First-principles data

formula; space group; case; method; remark; result; experiment
MgIn2TiO6; R3; -; DFT (LDA); -; volume 11.1 Å³ per atom; -
PoCl; C2/m; (001) biaxial strain, ε = +0.75%; r2SCAN+D3(BJ); without LO-TO splitting; top optical phonon 254 cm⁻¹; -
Nb₃MoRu₂; Cmmm; -; AM05; doubtful: it includes the strain energy of another functional's geometry; energy of formation -0.21 eV per atom; -
CsH₂As; C2; -; r2SCAN+D4; -; "lowest optical phonon at the zone centre (negative if imaginary) 50.18 cm⁻¹; mean electronic relative permittivity 3.790; long-wavelength refractive index (mean over directions) 1.947"; -
CdRhF₆; R3̄; -; DFT (LDA); -; net moment 0.12 μB per atom; -
InGaN₂; P4̄m2; -; GFN1-xTB (tight binding); -; energy of mixing from GaN and InN in the F-43m structure -63.30 meV/atom; -
Al4SiC4; P63mc; +1.5% biaxial strain in the (0001) plane, other dimensions held; DFT-PBEsol; -; "energy relative to the unstrained cell 7.327 meV/atom; mean in-plane stress, positive in tension 6.738 GPa"; -
NaPtPS₄; I4/mcm; -; DFT-PBEsol; -; elastic Debye temperature 215.6 K; -
YZn₃Al₂; P6/mmm; -; r2SCAN+SOC; -; density of states within about 0.2 eV of the Fermi level 0.472 states/eV per atom; -
HfNi₄Cu; F4̄3m; -; DFT-PBEsol; -; energy of formation -0.38 eV per atom; -
V₃B₄; Immm; -; DFT (r2SCAN); -; density of states within about 0.2 eV of the Fermi level 0.385 states/eV per atom; -
Ag₂CdSiSe₂Te₂; C2; -; PBEsol0; -; elastic Debye temperature 186.9 K; -
Ga2AlB2Sb5; R3m; -; MACE-MPA-0 (machine-learned potential); without LO-TO splitting; top optical phonon 505 cm⁻¹; -
SrAl₂C₂; P3̄m1; (0001) biaxial strain, ε = +1%; DFT-PBEsol; without LO-TO splitting; top optical phonon 556 cm⁻¹; -
MgCd₃S₂Se₂; R3m; -; DFT-PBEsol; without LO-TO splitting; top optical phonon 298 cm⁻¹; -
Hf₂WPt; Fm3̄m; -; DFT-PBEsol; -; resistivity at 300 K 12.4 μΩ cm; -
10H-carborundum; P3m1; -0.5% [0001] uniaxial strain; hybrid DFT (HSE06); -; theoretical band gap 2.93 eV; unstrained SiC (4H, P63mc): band gap = 3.26 eV (below 5 K)
BaAuCu; P6̄m2; -; DFT-PBEsol; -; elastic Debye temperature 174.6 K; -
Li₃POSe₃; Cm; -; DFT (r2SCAN); -; volume 19.5 Å³ per atom; -
BaSr2CaTe4; P2/m; -; rMS-RPBEl; -; energy of formation -1.78 eV per atom; -
Ti₃C₂V; P6₃/mmc; -; SevenNet-0 (machine-learned potential); -; volume 12.7 Å³ per atom; -
BaPdAgIn; R3m; -; DFT (r2SCAN); -; "lattice constant a 4.748 Å; lattice constant c 16.86 Å; density 7.062 g/cm³; mean distance to the nearest neighbour 2.895 Å"; -
B11 TiAu; P4/nmm; -; DFT (r2SCAN); -; volume 16.9 Å³ per atom; TiAu (Pm-3m): volume = 17.23 Å³/atom (diffraction)
TiZrSnC; P6̄m2; -; r2SCAN+SOC; -; volume 16.5 Å³ per atom; -
SrAl₂TiO₆; R3̄; -; PET-OMat-S (machine-learned potential); -; "shear modulus (Hill average) 59.15 GPa; Young's modulus (Hill average) 151.4 GPa; elastic constant C11 280.8 GPa; elastic constant C12 82.76 GPa; elastic constant C13 37.86 GPa; elastic constant C33 187.5 GPa"; -
Ti₃In; P4/mmm; -; hybrid DFT (HSE06); -; "density of states within about 0.2 eV of the Fermi level 0.577 states/eV per atom; mean Fermi velocity 3.904 10⁵ m/s"; -
PtSi; Pm-3m; -; TM; -; "density of states within about 0.2 eV of the Fermi level 0.313 states/eV per atom; mean Fermi velocity 10.56 10⁵ m/s"; -
Au7Si; Fm-3m; -; DFT-PBEsol; without LO-TO splitting; top optical phonon 161 cm⁻¹; -
CsRb₂BiF₆; R3; -; SevenNet-l3i5 (machine-learned potential); -; energy of formation -2.72 eV per atom; -
Ta₂Al; P6₃/mmc; -; rev-vdW-DF2; -; energy of formation -0.10 eV per atom; Ta2Al (P42/mnm): formation enthalpy = -34.2 kJ/mol (298 K, Knudsen effusion mass spectrometry)
Li2BeSiTe4; I-4; at 4 GPa; DFT-PBEsol; without LO-TO splitting; top optical phonon 509 cm⁻¹; -
LaZnGa; P4/nmm; -; PET-OMAD-S (machine-learned potential); without LO-TO splitting; top optical phonon 186 cm⁻¹; -